Calculated properties

* RuAsS (P21): HSE06 computed smallest valence-to-conduction band gap at the same k-point 2.140 eV, hole eff. mass (directional harmonic avg.) 1.121 m0
* PbZn4Se5 (I-4m2): MS0 E_f -0.57 eV atom⁻¹
* RhBiSe (No. 198), pressurized to 1.5 GPa: PBEsol photon energy at which the absorption coefficient reaches 10 μm⁻¹ 0.891 eV, spectral reflectance at 589 nm 53.32 %, index of refraction at 589 nm 3.975, optical constant k at λ = 589 nm 3.051, index of refraction at 193 nm 1.589, optical constant k at λ = 193 nm 1.702
* Ni2AgSb (P4/mmm): PET-OMat-S (machine-learned potential) average volume per atom 15.0 Å3/atom
* PbCdF4 (No. 123), pressurized to 15 GPa: r²SCAN hole eff. mass (directional harmonic avg.) 2.127 m0
* A15 V3Ge, strained +3.38% in shear between [001] and [110]: r²SCAN ⟨d_NN⟩ 2.437 angstrom, shortest bond length from Ge to its first coordination sphere 2.645 angstrom, maximum first-shell bond length around germanium 2.652 angstrom
* C4H16Cl6N2Pt (No. 71): evGW@r²SCAN computed smallest valence-to-conduction band gap at the same k-point 5.903 eV
* Tl2SnBr6 (No. 225), in the unit cell of Tl2SnCl6: r²SCAN (remark: doubtful) hole eff. mass (directional harmonic avg.) 0.936 m0
* CaAg2S2 (No. 141): HSE06 E_f -0.96 eV atom⁻¹
* HfZr2TiN4 (Fmmm): PBEsol average DOS within approximately ±0.4 eV of the Fermi level 0.353 states/eV per atom, ΔE relative to the Pmmm configuration -9.535 meV per atom
* C2H2N6O4 (No. 14), pressurized to 2 GPa: EV93 (remark: doubtful) effective mass of electrons 6.55 m0
* In2S2Se (No. 109): HSE06 computed band-gap energy 2.74 eV
* MnRh2In4 (No. 123): r²SCAN θ_D from elastic constants 277.3 K
* Co3As (No. 223): HISS computed band-gap energy 0.00 eV
* Sc6Sn2C (No. 164): SevenNet-0 (machine-learned potential) (remark: without LO-TO splitting) maximum zone-center phonon frequency (no LO-TO splitting) 461 cm^-1
* B-Ta2O5: LMBJ computed smallest valence-to-conduction band gap at the same k-point 4.754 eV; vs experiment: Ta2O5 (Amm2): band gap 4.0 eV (powder, diffuse reflectance)
* CuAgSbO3 (No. 7), pressurized to 2.5 GPa: r²SCAN average volume per atom 13.0 Å3/atom
* BaLa2Pt (No. 166): r²SCAN computed band-gap energy 0.00 eV
* InScZnO4 (No. 160): PBEsol effective mass of electrons 0.26 m0
* C16H11ITe (No. 1): rVV10 effective mass of electrons 1.33 m0
* C6H8N10O10 (No. 2): HSE06+D3 computed smallest valence-to-conduction band gap at the same k-point 3.594 eV
* La4AgO7 (C2/m): BEEF-vdW average DOS within approximately ±0.4 eV of the Fermi level 0.061 states/eV per atom
* Rb2Al2Se3S (No. 1), pressurized to 2 GPa: HSE06 computed smallest valence-to-conduction band gap at the same k-point 4.035 eV
* Y2CuO4 (I4/mmm): MACE-MPA-0 (machine-learned potential) bulk modulus B 150 GPa